PW91 gives the W4GaS8(001) surface (#216) (film thickness 14.7 Å) an electron work function of 4.70 eV.
HSE06@PBE gives the beta-gallium oxide(100) surface (film thickness 17.9 Å) a calculated band-gap energy of 3.96 eV. As measured, bulk Ga2O3 (β, C2/m) has an optical gap of 4.7 eV (single crystal, (100) face, UV transmission).
PBE+D3(BJ) gives a two-dimensional (2D) nanosheet of BiAsSe2Te (#160) (1L) (remark: doubtful) a conduction band minimum below the vacuum level of 4.76 eV.
PBEsol gives the (010) surface of TiGeSi (C2/c) (16.7 Å film) an electron work function of 4.59 eV.
HSE06@PBE gives Na4Br3Cl (P4/mmm) (under +1% of biaxial strain in the (001) plane) a calculated max. energy gap near EF of 5.505 eV and a calculated HOMO-LUMO gap of 5.505 eV.
PBEsol predicts that the (100) surface of CaCo2P2 (I4/mmm) (5.7 Å film) has a mean NN distance of 2.280 Å, a distance between the top and bottom atomic planes of the slab of 4.408 Å and a shortest interatomic distance of 2.076 Å.
LDA predicts that the PdPtTe2(11-20) surface (#160) (film thickness 8.0 Å) has an electron work function of 5.09 eV.
PBE predicts that a neutral carbon interstitial (C_i) in Be5Pd (#8) (36-atom supercell at -0.5% (110) epitaxial strain) has a D(E) averaged from about 0.4 eV below to about 0.4 eV above EF of 0.143 states/eV per atom.
LDA gives LaScTa2O8 (C2) (remark: doubtful) a hole conductivity effective mass (directional harmonic mean) of 2.144 m₀.
r2SCAN+rVV10 gives the ordered Hf0.5Ti0.5O2(100) surface (#5) (film thickness 9.7 Å) (remark: doubtful: it includes the strain energy of another functional's geometry) a specific surface energy of 1.34 J/m².
PBE gives the zinc-blende indium antimonide(110) surface (film thickness 4.7 Å) a conduction band minimum below the vacuum level of 3.77 eV. In experiments on it, the electron affinity is 4.59 eV (single crystal, (110) face, photoelectric threshold minus gap).
PBE gives the neutral gallium vacancy (VGa) in GaBP2 (#160) (28-atom supercell under +1% (0001) biaxial strain ({111} of the parent cubic lattice)) an average displacement of first-nearest-neighbor atoms away from the defect site of -0.287 Å and a maximum atomic displacement in the host lattice of 0.402 Å.
r2SCAN gives cobalt disulfide (CoS2) (#205) a D(E) averaged from about 0.4 eV below to about 0.4 eV above EF of 0.322 states/eV per atom, a spin polarization ratio near the Fermi energy of 99.95 % and a maximum site-projected spin moment of 1.049 μB. In experiments on it, the ordered moment is 0.85 μB (for Co, neutron diffraction).
PET-OMAD-S (machine-learned potential) predicts that the cubic silver oxide(111) surface (#224) (film thickness 5.4 Å) has a specific surface energy of 0.58 J/m².
LDA gives the (11-20) surface of Ge2SbAuTe5 (P3m1) (6.4 Å film) (remark: doubtful: it includes the strain energy of another functional's geometry) a specific surface energy of 0.53 J/m².
WC predicts that a (10-10) thin film of zinc telluride (ZnTe) (about 11 Å thick, with sulfur in place of the outermost tellurium) has a conduction band minimum below the vacuum level of 4.08 eV.
PBEsol predicts that Cu2CdSnTe4 (Fmm2) has a calculated band-gap energy of 0.00 eV.
PBE0@PBE gives Se substituting for Te in zinc-blende CdTe (F-43m) (1 in 16) a calculated max. energy gap near EF of 1.909 eV and a calculated HOMO-LUMO gap of 1.909 eV. Experiment gives undoped CdTe (cubic, F-43m) a band gap of 1.45 eV.
PBE gives a two-dimensional (2D) nanosheet of Cd2HgCl6 a cell parameter a of 3.925 Å, a lattice parameter b of 20.45 Å and a geometric thickness (center to center of the outermost atoms) of 2.921 Å.
WC predicts that the layered hexagonal aluminum nitride(10-10) surface (film thickness 14.3 Å) has a calculated Eg (direct) of 1.757 eV. In experiments on AlN (F-43m), the smallest direct gap is 5.93 eV (film, spectroscopic ellipsometry).
PBE0@PBE predicts that a two-dimensional (2D) nanosheet of bismuth telluride (Bi2Te3) (#166) (1L) has a calculated band-gap energy of 2.09 eV. Measurements on Bi2Te3 (rhombohedral tetradymite, R-3m) find a band gap of 0.14 eV (film, 10 layers, 300 K, ARPES).
PBEsol predicts that the neutral copper vacancy (VCu) in Cu2GaAlO4 (#12) (32-atom supercell at +2.4% (10-10) epitaxial strain) has a calculated HOMO-LUMO gap of 0.000 eV.
PBE predicts that a neutral lithium interstitial (Li_i) in Al2NP (#160) (biaxially strained by +0.75% in the (0001) plane (ordered-cell indices), supercell of 28 atoms) has a maximum atomic displacement in the host lattice of 0.133 Å.
r2SCAN gives the RuNiAl2(110) surface (#123) (film thickness 8.4 Å) a specific surface energy of 2.13 J/m².